DFT results

Measurements on HgS (F-43m) find a volume of 25.05 Å³/atom (diffraction).
Task: estimate the Stillinger-Weber (force field) result for wurtzite mercury sulfide.
Answer: cell volume per atom 25 A^3/atom

Task: estimate the PBEsol result for rhombohedral Zn3Hg2S4Se [No. 160].
Answer: cell volume per atom 22 A^3/atom

Task: estimate the PBEsol result for a neutral Si monovacancy (site 2 of 2) in trigonal SnSi2Ge3 [No. 156] (24-site supercell).
Answer: average outward movement of the atoms coordinating the defect site -0.245 Å and largest atomic shift in the host crystal 0.476 Å

Q: What does PBE+D3(BJ) give for Hf3S4Se2 [C2/m]?
A: The compression modulus is 38 GPa.

Task: estimate the PBE result for α-calcium digermanide(11-20) surface (thickness t = 8.0 Å) (remark: doubtful: it includes the strain energy of another functional's geometry).
Answer: E_surf 0.8 J m-2

Q: What does PBE give for orthorhombic zirconium titanium nitride ZrTi2N3(010) surface [No. 71] (thickness t = 4.4 Å)?
A: The average nearest-neighbor distance is 2.107 Å, the film thickness (nucleus to nucleus) is 2.304 Å and the separation of the closest pair of atoms is 2.078 Å.

In the lab, Sb (rhombohedral, R-3m) shows a work function of 4.6 eV.
Q: What does PBEsol give for the (0001) face of gray antimony (Sb) (thickness t = 11.1 Å)?
A: The vacuum work function is 4.4 eV.

Q: What does LDA give for a neutral Ru monovacancy in tetragonal lanthanum ruthenium silicide LaRu2Si2 [No. 139] (25-atom supercell, elemental reference states) (remark: doubtful: it includes the strain energy of another functional's geometry)?
A: The energy of formation is 2.7 eV.